Simulation summary

According to r2SCAN, Ga₃P₂Sb [P2/m] has an electronic DOS in a window of about ±0.4 eV centered on the Fermi energy of 0.438 states/eV per atom.

According to r2SCAN, Heusler LuAu₂In has an electronic DOS in a window of about ±0.2 eV centered on the Fermi energy of 0.387 states/eV per atom and an average v_F of 9.432 10⁵ m/s.

At the AM05 level, palladium silicide [P6₃/mmc] (at a pressure of 1.5 GPa) shows an atomic volume of 13.6 Å³ per atom. Experiment gives Pd2Si (P-62m) at ambient pressure a volume of 13.94 Å³/atom (diffraction).

At the PBE+U level, SrMnSi₂O₆ [C2/c] shows a largest atomic spin magnetic moment of 4.640 μ_B.